{"formula": "IrNiAs", "sg": "No. 129", "xc": "PET-OMat-S (machine-learned potential)", "K0 [GPa]": 206}
{"formula": "Li2BiNbO6", "sg": "No. 148", "case": "(0001) biaxial strain, ε = +0.5%", "xc": "r²SCAN", "hole conductivity effective mass (directional harmonic mean) [mₑ]": 2.088}
{"formula": "Ba3ZrPb2O9", "sg": "No. 164", "xc": "PBEsol", "mean atomic volume [A^3/atom]": 15.4}
{"formula": "Zr3GeO8", "sg": "No. 12", "xc": "PBE0@PBE", "calculated Eg^dir [eV]": 4.838}
{"formula": "WPtTe4", "case": "two-dimensional crystal", "xc": "PBE", "nearest-neighbor distance averaged over all atoms [Å]": 2.740, "height difference Δz between the highest and lowest atoms [Å]": 3.896, "a [Å]": 3.626, "b [Å]": 6.306, "average distance from the Pt site to its 6 nearest neighbors [Å]": 2.796}
{"formula": "Pb2GeS3", "sg": "No. 164", "xc": "SevenNet-l3i5 (machine-learned potential)", "elastic stiffness constant C44 [GPa]": 44.58}
{"formula": "Hg4MgSeTe4", "sg": "No. 82", "xc": "PBEsol", "formation energy per atom [eV/atom]": -0.30}
{"formula": "KLaTi2O6", "sg": "No. 38", "xc": "SevenNet-l3i5 (machine-learned potential)", "lowest zone-center optical phonon frequency (negative if imaginary) [1/cm]": 59.98}
{"formula": "W2Mo", "sg": "No. 164", "xc": "PET-OMAD-S (machine-learned potential)", "formation energy per atom [eV/atom]": 0.00}
{"formula": "FeBr2 (iron(II) bromide)", "case": "two-dimensional crystal, +2% equibiaxial in-plane strain", "xc": "PBEsol", "remark": "without LO-TO splitting", "highest phonon wavenumber at q = 0 (without LO–TO splitting) [1/cm]": 228}
{"formula": "CaMgF4", "sg": "No. 123", "xc": "GW (G0W0 from PBE)", "calculated band-gap energy [eV]": 9.96}
{"formula": "Te (tellurium)", "sg": "No. 154", "case": "pressurized to 4 GPa", "xc": "AM05", "mean atomic volume [A^3/atom]": 29.4, "experiment": "Te (P3121) at ambient pressure: volume 33.94 Å³/atom (diffraction)"}
{"formula": "TaWMo", "sg": "Fmm2", "case": "-0.8% biaxial strain in the (001) plane", "xc": "LDA", "a [Å]": 3.137, "b [Å]": 4.473, "lattice constant c [Å]": 13.46, "crystallographic density Dx [g/cm^3]": 16.20, "nearest-neighbor distance averaged over all atoms [Å]": 2.701, "shortest bond length from W to its first coordination sphere [Å]": 2.685}
{"formula": "MgZnCd2O4", "sg": "No. 36", "xc": "r²SCAN", "longest O–neighbour distance in the first coordination sphere [Å]": 2.236}
{"formula": "CoZr3Ni2Si3", "sg": "No. 156", "case": "(0001) biaxial strain, ε = -3%", "xc": "PBEsol", "DOS within ~0.2 eV of EF [states/eV per atom]": 0.507}
{"formula": "Ti3Co3GeSi2", "sg": "P-62m", "case": "at 3 GPa", "xc": "WC", "DOS within ~0.2 eV of EF [states/eV per atom]": 0.725}